Compound  Symmetry  System  Method  Remark  Result  experiment
InAl2N3  P3m1, No. 156  -  DFT-PBEsol  doubtful  static relative permittivity 10.1  -
InGaNAs  R3m  +2% biaxial strain in the (11-20) plane  DFT (LDA)  doubtful  strain energy 4.904 meV/atom  -
Al4P2BiSb  Pmm2  +1.2% uniaxial strain along [010]  DFT-PBEsol  -  cell parameter a 4.132 Å; cell parameter along the b axis 8.366 Å; unit-cell parameter c 5.829 Å; ρ_calc 4.126 g/cm3; average nearest-neighbor distance 2.488 Å; minimum first-shell coordination distance d_min of Bi 2.670 Å  -
YAl3O6  C2/m  +1.5% biaxial strain in the (001) plane, other dimensions held  MACE-MPA-0 (machine-learned potential)  -  strain energy 6.383 meV/atom; mean in-plane stress σ_∥ (positive = tensile) 5.686 GPa  -
B3AlAs2Bi2  Cm  -  PET-OMat-S (machine-learned potential)  -  wavenumber of the lowest-lying optical phonon at the Brillouin zone centre (negative if imaginary) 49.21 cm-1  -
Co2Au2In3Al3  Pm, No. 6  -  DFT (r2SCAN)  -  calculated band-gap energy 0.00 eV  -
ruthenium (Ru)  -  -  PBE+rVV10L  without LO-TO splitting  highest-frequency Γ mode without LO–TO splitting 258 cm-1  -
Ba2Bi2O2Se3  C2/m, No. 12  uniaxially strained by -0.75% along [010]  DFT-PBEsol  -  strain energy 0.351 meV/atom; uniaxial stress (tension positive) -0.527 GPa  -
NaSn2As2  R-3m, No. 166  -  PET-OMAD-S (machine-learned potential)  -  mean atomic volume 25.5 Å³ per atom  volume 25.55 Å³/atom (diffraction)
WMoIrPt  Pmm2, No. 25  -  DFT (r2SCAN)  -  density of states within about 0.2 eV of the Fermi energy 0.473 states/eV per atom; average Fermi velocity 5.718 10⁵ m/s  -
La2FeAlO6  P4/mmm, No. 123  -  LAK  -  density of states within about 0.2 eV of the Fermi energy 0.281 states/eV per atom; spin polarisation of the electronic states near the Fermi level -33.23 %; maximum site-projected spin moment 2.242 μ_B  -
Cd2ZnSe3  P3m1  +1.5% biaxial strain in the (11-20) plane  HSE06@PBE  -  calculated band-gap energy 1.37 eV  unstrained Cd2ZnSe3 (alloy, P63mc): band gap 1.99 eV (295 K, photoluminescence)
Hf3ZrN4  C2/m  -3% biaxial strain in the (010) plane, other dimensions held  DFT-PBE  doubtful  strain energy 45.44 meV/atom  -
GeSi2O6  C222, No. 21  under biaxial strain of -1.5% in the (001) plane  rigid-ion Morse (force field)  -  mean atomic volume 14.7 Å³ per atom  -
TiSiC2  P3m1, No. 156  -  GW (G₀W₀@PBE)  -  calculated smallest valence-to-conduction band gap at the same k-point 1.755 eV  -
α-cobalt  P6_3/mmc, No. 194  -  DFT-PBEsol  -  magnetic moment 1.57 μB/atom  saturation moment per atom 1.72 μB (bulk)